Simulation summary

With PBE0, we obtain for the point defect Al_Ga⁰ (site 3 of 5) in Ga5AlAs6 (P3m1, trigonal) (36-atom cell) a calculated widest gap in the density of states around E_F of 2.171 eV and a calculated E_LUMO − E_HOMO of 2.171 eV.
With hybrid DFT (HSE06), we obtain for a sheet of WSe2 a calculated widest gap in the density of states around E_F of 2.086 eV and a calculated E_LUMO − E_HOMO of 2.086 eV.
Calculations on the point defect As_Sb⁰ in ordered Ga0.5Al0.5As0.5Sb0.5 (P3m1, trigonal) (36-atom cell) with DFT (PBEsol) yield a calculated widest gap in the density of states around E_F of 0.360 eV and a calculated E_LUMO − E_HOMO of 0.360 eV.
Calculations on MgZn2O3 (P3m1, trigonal) with PBE0 yield a calculated widest gap in the density of states around E_F of 3.635 eV and a calculated E_LUMO − E_HOMO of 3.635 eV. Experimentally, MgZn2O3 (alloy, P63mc) has a band gap of 3.99 eV (film, optical transmission).
Calculations on HgO (P3221, trigonal) (under -0.75% of biaxial strain in the (0001) plane) with revPBE+D3(BJ) yield a calculated widest gap in the density of states around E_F of 1.238 eV and a calculated E_LUMO − E_HOMO of 1.238 eV. As measured, unstrained HgO (Pnma) has a band gap of 2.2 eV.
With HSE06@PBE, we obtain for the point defect Bi_Sb (3-fold site) in Sb2S3 (Pnma, orthorhombic) (1 in 16) a calculated widest gap in the density of states around E_F of 1.630 eV and a calculated E_LUMO − E_HOMO of 1.630 eV. Experiment gives undoped Sb2S3 (stibnite, Pnma) a band gap of 1.72 eV.
With PBE0@PBE, we obtain for the point defect Hg_Tl in Tl2SiF6 (Fm-3m, cubic) (1 in 8) a calculated widest gap in the density of states around E_F of 2.841 eV, a calculated E_LUMO − E_HOMO of 2.259 eV, a total magnetic moment per cell of 1 Bohr magnetons and a maximum spin magnetic moment on a single atom of 0.460 Bohr magnetons.
With optB88-vdW, we obtain for the point defect I_Se (site 1 of 3) in Rb2GeSe3 (C2/m, monoclinic) (5.56% I) (remark: doubtful) a calculated widest gap in the density of states around E_F of 0.821 eV.